First-principles data

| Crystal | Symmetry | System | Method | Remark | Result | lab value |
|---|---|---|---|---|---|---|
| W₄Ta₃ | C2/m | - | PBEsol | - | density of states within about 0.2 eV of the Fermi level 0.544 states/eV per atom | - |
| BiSbSe₃ | - | 2D sheet | PBEsol | without LO-TO splitting | highest zone-center phonon frequency 201 cm⁻¹ | - |
| CuIn | P4/mmm | P4/mmm starting geometry | PBE+D3(BJ) | - | density of states within about 0.2 eV of the Fermi level 0.369 states/eV per atom; mean Fermi velocity 11.04 10⁵ m/s | - |
| CdCl2-type nickel(II) iodide | - | - | LDA | not the ground state | net magnetic moment 0.62 μB per atom | - |
| Sc (scandium) | P6/mmm | - | PBEsol | - | density of states within about 0.4 eV of the Fermi level 1.774 states/eV per atom; shear modulus (Hill average) 28.74 GPa; Young's modulus (Hill average) 73.62 GPa; energy relative to the hcp structure 57.95 meV/atom; Poisson's ratio (Hill average) 0.281; longitudinal speed of sound in a polycrystal 5.444 km/s | Sc (P63/mmc): longitudinal speed of sound 5.57 km/s (polycrystal, transducer transit time); Sc (hcp, P63/mmc): Young's modulus 75.5 GPa (polycrystal, 296 K); Sc (hexagonal, P63/mmc): shear modulus 29.1 GPa; Sc (α, P63/mmc): Poisson's ratio 0.279 |
| InGa2P3 | P3m1 | -1% uniaxial strain along [0001] | PBE+D3 | - | calculated band gap 0.85 eV | - |
| SnBiSbS₄ | - | 2D sheet | r2SCAN | doubtful | electron affinity 5.18 eV | - |
| Ti₄AgCu₃ | Amm2 | - | PET-MAD-S 1.6 (machine-learned potential) | - | shear modulus (Hill average) 56.44 GPa; Young's modulus (Hill average) 147.1 GPa | - |